| Formula | Space group | System | measured | Method | Remark | Calculated smallest direct gap [eV] |
|---|---|---|---|---|---|---|
| CuAu-I ordered In0.5Ga0.5As | - | - | In0.5Ga0.5As (alloy, F-43m): band gap = 0.72 eV (polycrystal, 300 K, direct, n = 5e16 to 2.5e18 cm-3, photoconductivity) | HSE06 | - | 0.470 |
| Pb2TiSnO6 | I4mm | +1.6% biaxial strain in the (001) plane | - | rSCAN | - | 2.884 |
| ZrO2 | P42/nmc | +1.5% biaxial strain in the (110) plane, other dimensions held | ZrO2 (tetragonal, P42/nmc): smallest direct gap = 5.87 eV (film, nanostructure, 5 nm layers in Al2O3 nanolaminate, Al2O3 absorption subtracted, optical transmission and reflection) | PBE | - | 4.048 |
| rutile HfO2 | P42/mnm | +2% biaxial strain in the (001) plane | unstrained HfO2 (monoclinic, P21/c): smallest direct gap = 5.61 eV (powder, 300 K, diffuse reflectance) | LAK | - | 4.450 |
| cubic BaF2 | - | +1.6% uniaxial strain along [111], other dimensions held | unstrained BaF2 (fluorite, Fm-3m): smallest direct gap = 11.0 eV (single crystal, Γ15-Γ1 interband transition, above exciton peak, reflection spectra) | PBEsol0 | - | 9.278 |
| GeZrO4 | R-3m | on the lattice of HfZrO4 | - | PBE | - | 1.686 |
| Sr2HfSnO6 | Fm-3m | - | - | PBE+rVV10L | - | 4.022 |
| cubic ZnS | - | - | band gap = 3.8 eV (sphalerite, p-type) | HSE06@PBE | - | 3.393 |
| Cd2SSe | - | sheet | - | RPBE | - | 1.661 |
| La2SSe2 | P-6m2 | -0.5% biaxial strain in the (10-10) plane | - | HSE06@PBE | - | 2.633 |
| Cd4S3Te | P3m1 | -1.2% biaxial strain in the (0001) plane | - | PBEsol0 | - | 0.985 |
| GeSc2Se2Te2 | I-4m2 | +3% uniaxial strain along [100] | - | PBEsol | doubtful: the gap is so narrow that the bands may be crossed or inverted | 0.253 |
| ScGe2SbS5 | P3m1 | - | - | HSE06 | - | 1.095 |
| ScInAlGaO6 | R3 | -2.25% biaxial strain in the (0001) plane, other dimensions held | - | PBEsol | - | 3.406 |
| SbSeS | C2/m | - | - | PBE+D3(BJ) | - | 0.907 |
| ordered W0.25Mo0.75S2 | Pmm2 | +3% biaxial strain in the (010) plane | - | PBE0@PBE | - | 2.414 |
| 3R-WS2 | R3m | - | smallest direct gap = 2.06 eV (3R, 77 K, A exciton transition energy, exciton binding not added) | PBE0@PBE | - | 3.089 |
| La3LuO6 | Cm | - | - | BLYP+D3(BJ)-ATM | - | 4.054 |
| MgZn2O3 | P6_3mc | +1% biaxial strain in the (10-10) plane | MgZn2O3 (alloy, P63mc): band gap = 3.99 eV (film, optical transmission) | PBE | - | 1.264 |
| Mg2HgO3 | P-3m1 | - | - | LDA | - | 1.196 |
| CdZnSeTe | P3m1 | - | - | HSE06 | - | 0.467 |
| TiO2 | P6_422 | - | TiO2 (anatase, I41/amd): smallest direct gap = 3.98 eV (experiment quoted from earlier work) | r²SCAN | - | 3.979 |
| cubic perovskite SrHfO3 | - | - | SrHfO3 (Pnma): band gap = 6.1 eV (film, spectroscopic ellipsometry) | GW (G₀W₀@PBEsol) | - | 5.831 |
| BeSiCSe | - | two-dimensional crystal, on the lattice of BeSiCTe | - | HSE06 | - | 2.351 |